Computed values

* Cs3RbCu2P2 [Pm], neutral Rb vacancy, 32-atom cell: mBEEF largest on-site spin moment 0.052 Bohr magnetons
* manganese pyrovanadate [#2]: r²SCAN+rVV10 largest on-site spin moment 4.158 Bohr magnetons; vs measured: Mn2V2O7 (alpha, triclinic, P-1): ordered moment 5.19 μB (single crystal, for Mn, 4 K, single-crystal neutron diffraction refinement)
* FeTa2O6 [C2/m], (010) surface, 5.6 Å film: HSE06 largest on-site spin moment 3.594 Bohr magnetons
* VAlF5 (001) surface [#71], 11.3 Å slab: HSE06 largest on-site spin moment 2.425 Bohr magnetons
* CsCuC2 [P42/mmc], neutral Cu vacancy, 32-atom cell: N12-SX (remark: doubtful: differences from other cells or methods may come from unequal k-meshes, smearings or other settings) largest on-site spin moment 0.320 Bohr magnetons
* Co6AgIrAl8 [#221]: r²SCAN-L (remark: doubtful) largest on-site spin moment 0.515 Bohr magnetons
* CaMnOS [Cmc21], (100) surface, 9.4 Å film: r2SCAN (remark: not the ground state) largest on-site spin moment 4.085 Bohr magnetons
* GdOCl [P4/nmm], (100) surface, 9.7 Å film: LDA largest on-site spin moment 6.861 Bohr magnetons
* VAlO3 (100) surface [#11], 19.6 Å slab: r2SCAN (remark: not the ground state; doubtful: two programs disagree under PBEsol) largest on-site spin moment 1.695 Bohr magnetons
* Tl2MnCl2Br4 [#139]: TASK largest on-site spin moment 3.508 Bohr magnetons
* VInF3 (110) surface [#12], 11.1 Å slab: r2SCAN largest on-site spin moment 2.018 Bohr magnetons
* cubic K3Bi [Fm-3m], neutral Cu interstitial, 32-atom cell: HSE06 largest on-site spin moment 0.021 Bohr magnetons
* Sr3HfFe2O9 [#164], Mn substitutional on Fe, 1 out of 6: r²SCAN+rVV10 (remark: doubtful: the cells may differ in a second way, such as a distortion that only some of them made, so their differences needn't come from the stated change) largest on-site spin moment 3.566 Bohr magnetons
* akimotoite (magnesium metasilicate) [#148], Hf substitutional on Mg, 1 out of 14: r2SCAN (remark: doubtful: differences from other cells or methods may come from unequal k-meshes, smearings or other settings) largest on-site spin moment 0.819 Bohr magnetons
* CsTmS2 (11-20) surface [#166], 4.0 Å slab: PBEsol largest on-site spin moment 1.675 Bohr magnetons
* Y3CoAlS7 [#173]: vdW-DF-cx+U largest on-site spin moment 2.360 Bohr magnetons
* gadolinium pyrosilicate [#12]: r2SCAN largest on-site spin moment 6.751 Bohr magnetons
* Ba3Hf2O7 [#139], Sc substitutional on Hf, 1 out of 4: SCAN largest on-site spin moment 0.167 Bohr magnetons
* PbMn2Br6 [#12], free-standing 2D crystal, 2 ML: HSE06+D3(BJ) largest on-site spin moment 4.664 Bohr magnetons
* beta-erbium disilicate (110) surface, 5.3 Å slab: HSE06 largest on-site spin moment 2.953 Bohr magnetons
* LiTaIrAl [F-43m], neutral Ta-on-Li antisite, 32-atom cell: LDA largest on-site spin moment 0.007 Bohr magnetons
* Ca3Fe3Si2SbO14 [#150]: PBEsol (remark: not the ground state) largest on-site spin moment 3.743 Bohr magnetons
* Rb2MoWBr12 [R-3m]: HSE06 largest on-site spin moment 0.973 Bohr magnetons
* NaNpCO5 (100) surface [#31], 9.7 Å slab: PBEsol largest on-site spin moment 1.665 Bohr magnetons
* NiCuF6 (11-20) surface [#148], 9.7 Å slab: HSEsol largest on-site spin moment 2.196 Bohr magnetons
* PuOI [P4/nmm], sheet, 1 layer: HSE12s largest on-site spin moment 4.966 Bohr magnetons
* D03 Mg3Pr: r2SCAN largest on-site spin moment 2.297 Bohr magnetons
* Mg2MnCl6, free-standing 2D crystal: r²SCAN+rVV10 largest on-site spin moment 4.562 Bohr magnetons
* manganese gallate [#12]: PBEsol (remark: not the ground state) largest on-site spin moment 4.253 Bohr magnetons; vs measured: MnGa2O4 (cubic, Fd-3m): ordered moment 3.6 μB (for Mn, 4.2 K)
* lutetium fluoride [#221], Ba substitutional on Lu, 1 out of 8: r2SCAN largest on-site spin moment 0.118 Bohr magnetons
* VH4O2ICl [Cm]: r2SCAN (remark: not the ground state) largest on-site spin moment 2.570 Bohr magnetons
* nickel cobaltite [#141], Pt substitutional on Ni, 1 out of 4: r2SCAN largest on-site spin moment 1.570 Bohr magnetons